Computed values

DFT-PBEsol gives Co3Pd3In2Bi2 (Pmm2) (+2% biaxial strain in the (010) plane, other dimensions held) a density of states within about 0.2 eV of the Fermi energy of 0.826 states/eV per atom, a spin polarization P close to the Fermi level of -28.51 %, a max. atomic spin moment ms of 1.411 μ_B, a strain energy Es of 12.59 meV atom⁻¹ and a mean biaxial stress (tension positive) of 5.343 GPa.

DFT-r2SCAN gives TaNi2 (No. 139) (P = 9 GPa) a density of states within about 0.2 eV of the Fermi energy of 0.387 states/eV per atom and an average vF of 4.596 10⁵ m/s.

PW91 predicts that TaV2NbSi4 (Pmmm) (at 4 GPa) has a density of states within about 0.2 eV of the Fermi energy of 0.623 states/eV per atom.

DFT (LDA) gives ordered Hf0.25Ti0.75N (No. 65) ((100) biaxial strain, ε = +3%) a density of states within about 0.2 eV of the Fermi energy of 0.435 states/eV per atom.

AM05+SOC predicts that In (No. 139) has a density of states within about 0.2 eV of the Fermi energy of 0.458 states/eV per atom and an average vF of 14.63 10⁵ m/s.

DFT-PBEsol predicts that YNi2Ge2 (No. 139) has a density of states within about 0.2 eV of the Fermi energy of 0.650 states/eV per atom, an intraband plasma frequency ωp (isotropic average) of 4.827 eV, a bare in-plane plasma frequency ωp,ab of 4.331 eV, a Drude ħω_p (c-axis component) of 5.691 eV, a product of resistivity and electron mean free path, averaged over directions of 11.15 10⁻¹⁶ Ω m² and an ab-plane ρ × λ of 12.51 10⁻¹⁶ Ω m².

DFT-PBE predicts that ReMoO6 (No. 25) has a density of states within about 0.2 eV of the Fermi energy of 0.151 states/eV per atom.

DFT-PBEsol gives Ta4Mo2RuCo (No. 166) ((0001) biaxial strain, ε = -1%) a density of states within about 0.2 eV of the Fermi energy of 0.486 states/eV per atom, a spin polarization P close to the Fermi level of 43.74 %, a max. atomic spin moment ms of 1.010 μ_B, a strain energy Es of 4.026 meV atom⁻¹ and a mean biaxial stress (tension positive) of -4.093 GPa.

DFT-PBE gives Co4HfZrSi4 (Cmmm) (at 5 GPa) a density of states within about 0.2 eV of the Fermi energy of 0.508 states/eV per atom.

DFT-PBE gives rock-salt VN a density of states within about 0.2 eV of the Fermi energy of 0.869 states/eV per atom, an average vF of 4.273 10⁵ m/s, a VRH shear modulus G of 161.1 GPa, a VRH Young's modulus of 413.6 GPa, a single-crystal elastic constant C11 of 624.9 GPa and a single-crystal elastic constant C12 of 165.9 GPa. In the lab, it shows a shear modulus of 142 GPa (NaCl type) and a Young's modulus of 380 GPa (cubic, 298 K). In the lab, VN (Fm-3m) shows a C11 of 533 GPa (film, line-focus acoustic microscopy). In the lab, VN (cubic, Fm-3m) shows a C12 of 121 GPa (epitaxial single-crystal film on MgO(001), 1.2 um thick, SAW velocity directional variation).

DFT-PBEsol predicts that Pt2Pd2GeSi3 (Pm) (-2.25% uniaxial strain along [010], other dimensions held) has a density of states within about 0.2 eV of the Fermi energy of 0.277 states/eV per atom, a strain energy Es of 5.479 meV atom⁻¹ and a uniaxial tensile stress (negative in compression) of -5.069 GPa.

DFT-r2SCAN predicts that LaScGe (I4/mmm) has a density of states within about 0.2 eV of the Fermi energy of 1.129 states/eV per atom.